Computed values

compound, space group, system, functional, remark, result, experiment
ordered Hf0.2Zr0.8C, "I4/mmm, #139", -, DFT-r2SCAN, -, bulk modulus K 234 GPa, -
Hf4N5Sc, "I4/m, #87", -, DFT-r2SCAN, -, elongation of the equilibrium crystal habit 1; Wulff shape flatness 1; surface energy weighted by Wulff facet area fractions 1.671 J/m²; E_form (5 nm NP) -1.806 eV per atom; Wulff shape sphericity Ψ 0.81, -
Li3Sc5Te8, "R-3m, #166", -, r2SCAN+rVV10, -, G 33 GPa; Young's modulus 80 GPa, -
Ag16In8Al8OSe31, P1, -, HSEsol, -, calculated E_gap 1.47 eV, -
Al9ErNi3, "R32, #155", -, DFT-r2SCAN, 4f moments left out, total magnetic moment per atom 0.00 μB per atom, -
silver orthothiophosphate (Ag3PS4), "Pmn21, #31", -, DFT-HSE06, -, calculated E_gap 2.33 eV, "band gap 2.43 eV (powder, diffuse reflectance)"
C5ScTaZr3, "R3m, #160", -, DFT-r2SCAN, -, bulk modulus K 228 GPa, -
BPrPt4(10-11) surface, "P6/mmm, #191", -, DFT-r2SCAN, -, E_vac − EF 4.23 eV, -
Li2Ga2TeS3, C2, -, "derived from HSE06, and from the study of doping limits (r2SCAN+rVV10, against HSE06's band edges)", -, doping-limit window width 1.89 eV, -
As2Pt2Sr, "P21/c, #14", -, DFT-r2SCAN, -, volume per atom 20.0 Å^3/atom, -
chalcopyrite copper aluminium ditelluride, -, -, derived from a search for surface states (r2SCAN+rVV10), may differ on a face or cut of like energy, fraction of the bulk semilocal band gap retained at the surface 62 %, -
Bi4Te3S3, R3m, Cl on Te's site, a hydrogen-like model (on r2SCAN+rVV10's band mass), a hydrogen-like estimate, donor level below the CBM (HSE06) 0.00 eV; deepest defect transition level measured from the nearer of the VBM and CBM (HSE06) 0.00 eV, -